* GaSb (Pa-3): DFT (PBEsol) heat of formation -0.04 eV per atom [measured: GaSb (F-43m): formation enthalpy -0.217 eV per atom]